Computed values

Calculations on SrCrF8 (P2/m, No. 10) with r2SCAN+rVV10 yield a theoretical density of 3.26 g/cm3, an energy relative to competing phases of 111 meV/atom, an E_coh of 3.97 eV atom⁻¹ and a density of states at the Fermi level of 0.48 per eV per atom.
Calculations on anti-Th3P4-type Y4Sb3 with a learned potential, Reuss's bound at 300 K, on a structure that the potential relaxed and DFT didn't yield a MLFF Reuss bound on the bulk modulus at T = 300 K of 72.1 GPa.
Calculations on Ca2AuIn (Fm-3m, No. 225) with DFT-PBE yield a net magnetic moment μ of 0.00 μ_B/atom.
With DFT-PBE, we obtain for Li2CdGeO4 (Pmn21) a formation energy from the elements of -1.76 eV atom⁻¹.
Calculations on Li2FeNiH6 (Fm-3m, No. 225) with DFT (r2SCAN) yield a frequency of the highest optical mode at q = 0 neglecting LO–TO splitting of 1886 cm⁻¹, a minimum optical vibrational frequency of 215 cm⁻¹ and an in-phase vibration frequency of H and its periodic replicas of 1143 cm⁻¹.
Calculations on bismuth orthoborate (Cc, No. 9) with DFT (r2SCAN) yield a net magnetic moment μ of 0.00 μ_B/atom.
Calculations on SbIO6 (R3, No. 146) with r2SCAN+rVV10 yield a theoretical density of 5.20 g/cm3, an energy relative to competing phases of 101 meV/atom and an E_coh of 3.36 eV atom⁻¹.
With hybrid DFT (HSE06), we obtain for LiAlSnSe4 (I-4) a calculated VBM–CBM gap of 2.53 eV.
With r2SCAN, from the optical spectrum, we obtain for BaMoN2 (P4/nmm, No. 129) an intraband plasma energy ħω_p of 2.57 eV.
With DFT (r2SCAN), we obtain for ordered Rb0.5K0.5Sn2 (Cm, No. 8) a formation energy from the elements of -0.25 eV atom⁻¹.
Calculations on Sr6PdCd2 (P-62m, No. 189) with DFT-PBEsol yield a net magnetic moment μ of 0.00 μ_B/atom.
Calculations on Cs3MgH5 (I4/mcm, No. 140) with r2SCAN+rVV10 yield a theoretical density of 3.34 g/cm3, an energy relative to competing phases of 1 meV/atom and an E_coh of 2.11 eV atom⁻¹.
With DFT (r2SCAN), we obtain for antifluorite Rh2As an energy width of the hyperbolic regime of 0.00 eV, a CIE 1976 a,b chroma of 12, a perceptual lightness L* of 76, an a* of -8, a b* component in CIE L*a*b* color space of 9 and a lowest plasma energy ħω_p over all polarisations of 6.31 eV.
With r2SCAN+rVV10, we obtain for Na2Ba4O (C222, No. 21) a V/N of 49.7 Å3/atom.
Calculations on Ba2Rh2I (P63/mmc) with DFT (r2SCAN) yield a mean absorption cross section per unit volume of a small sphere in water at wavelengths from 700 to 1350 nm of 3.9 μm² per μm³ and a mean absorption cross section per unit volume of a small sphere in water at wavelengths from 400 to 700 nm of 16.6 μm² per μm³.
With r2SCAN+rVV10, we obtain for ordered AcBr2.5Cl0.5 (Amm2, No. 38) a net magnetic moment μ of 0.00 μ_B/atom.
With DFT (r2SCAN), we obtain for ZrBeSi (P-6m2, No. 187) (no spin) a V/N of 14.6 Å3/atom.
With r2SCAN, from the elastic constants, we obtain for MgNb2O4 (Imm2) a compressional wave speed in the polycrystal of 7.61 km/s, a polycrystalline transverse sound velocity of 4.56 km/s and an elastic Debye temperature of 665 K.
With linear response in PBEsol, we obtain for SrAuGe3 (I4mm, No. 107) a λ of 0.49.
With DFT-PBEsol, we obtain for ThCo2H6 (P6/mmm, No. 191) a lowest zone-center optical phonon frequency of 111 cm⁻¹, a frequency of the highest optical mode at q = 0 neglecting LO–TO splitting of 1461 cm⁻¹ and an in-phase vibration frequency of H and its periodic replicas of 1208 cm⁻¹.
In the lab, Cs2WCl6 (Fm-3m) shows a volume of 29.87 Å³/atom (293 K, diffraction). Calculations on cesium hexachlorotungstate(IV) (I4/mmm, No. 139) with r2SCAN+rVV10 yield a V/N of 29.3 Å3/atom.
Calculations on TaO2(CNO) (P4mm, No. 99) with r2SCAN+rVV10 yield a V/N of 16.5 Å3/atom.
With r2SCAN+rVV10, we obtain for CsSi4(SeH)3Se7 (P1, No. 1) a maximum n⁷p²/(ρv) for Brillouin scattering of 1772.7 10⁻⁹ m² s/kg, an orientation-averaged dn/dp of 113.60 10⁻³ per GPa, a maximum stress-optic coefficient of 61.21 per TPa and a maximum acousto-optic figure of merit M2 for longitudinal waves of 271.8 10⁻¹⁵ s³/kg.
Calculations on NaGaH4 (I41/a) with hybrid DFT (HSE06) yield a calculated smallest direct band-gap energy Eg,dir of 5.18 eV.